DFT results

CsCl-type LiHg, uniaxial strain ∥ [110]: +0.75% / PET-OMat-S (machine-learned potential) (remark: without LO-TO splitting) / highest Γ-point phonon frequency: 246 cm-1
CsSnIBr2 perovskite [P4/mmm], uniaxial strain ∥ [110]: +2% / B3LYP / calculated minimum direct band gap: 1.563 eV; vs expt.: unstrained CsSnIBr2 (alloy, Pm-3m): band gap 1.65 eV (optical absorption onset)